monazite-type BiPO4 was studied in DFT-r2SCAN, where its B0 equals 108 GPa. As measured, BiPO4 (P21/c) has a bulk modulus of 101 GPa (monazite-type monoclinic (phase II), 300 K, high-pressure powder XRD). Within r²SCAN+rVV10, TeS [P3121] is found to have a B0 of 20 GPa. Within r²SCAN+D4, Bi4PtTe3 [R-3m] is found to have a B0 of 36 GPa. Within DFT-r2SCAN, Mg15PdHf16N32 [I-4m2] is found to have a B0 of 204 GPa.